First-principles data

With r2SCAN+U, we obtain for FeAgK2F6 (Fm-3m) a theoretical least direct gap of 1.97 eV. With HSE06, we obtain for zinc telluride (R3m) a theoretical least direct gap of 2.25 eV. In the lab, ZnTe (cubic, F-43m) shows a band gap of 2.26 eV (300 K). With r2SCAN+D4, we obtain for WMo2Te6 (P-6m2) a formation energy of -0.21 eV per atom. Calculations on Hf9Mg4Li2N14 (P-3m1) with a learned potential, at 300 K with vibrations, on a structure that the potential relaxed and DFT didn't yield a volume at 300 K with vibrations by a learned potential of 11.18 Å³ per atom. Calculations on LiTiIr2 (Fm-3m) with r2SCAN yield a formation energy of -0.71 eV per atom. With r2SCAN, we obtain for bowieite (dirhodium trisulfide) a volume of 15.8 Å³ per atom. In experiments on it, the volume is 15.54 Å³/atom (diffraction). With PBEsol, from the optical spectrum, we obtain for Tl2BaSb (P4/mmm) (wavelength: 532, thickness: 10) a plasma energy of the free electrons of 4.44 eV. With r2SCAN, we obtain for NiSiP2 (I-42d) a net magnetic moment of 0.00 μB per atom. Calculations on PbTiO3 (P4mm) with LDA yield a density of 8.35 g/cm³. In the lab, PbTiO3 (P4mm) shows a density of 7.78 g/cm³ (ceramic). With r2SCAN, we obtain for Nb3Al2Li3O12 (R-3) a formation energy of -2.80 eV per atom. Calculations on La2AsI2 (P-3m1) with anisotropic Eliashberg theory in PBEsol yield a superconducting temperature by anisotropic Eliashberg theory of 0.0 K. With r2SCAN+rVV10, we obtain for TiTa6W (R-3m) a volume of 17.4 Å³ per atom.